Calculated properties

At the revPBE+D3 level, chalcopyrite copper aluminum telluride shows a lattice parameter a of 5.969 Å and a lattice constant c of 11.865 Å. Experiment gives CuAlTe2 (I-42d) a = 5.976, c = 11.8 Å (chalcopyrite, 298 K).

At the vdW-DF-cx level, RbSb (space group P212121) shows a lattice parameter a of 7.207 Å, a b of 7.243 Å and a lattice constant c of 12.792 Å. In experiments on RbSb (P212121), a = 7.197, b = 7.315, c = 12.815 Å (diffraction, on the paper's own axes).

According to PBE0, Li2WO3(TeO3) (space group P21/c) has a lattice parameter a of 5.382 Å, a b of 13.076 Å, a lattice constant c of 8.510 Å and a ∠(a, c) of 124.87 degrees.

According to MS2, pyrite-type ruthenium disulphide (space group Pa-3) has a lattice parameter a of 5.633 Å. As measured, it has a = 5.59 Å (laurite, natural crystal, X-ray diffraction).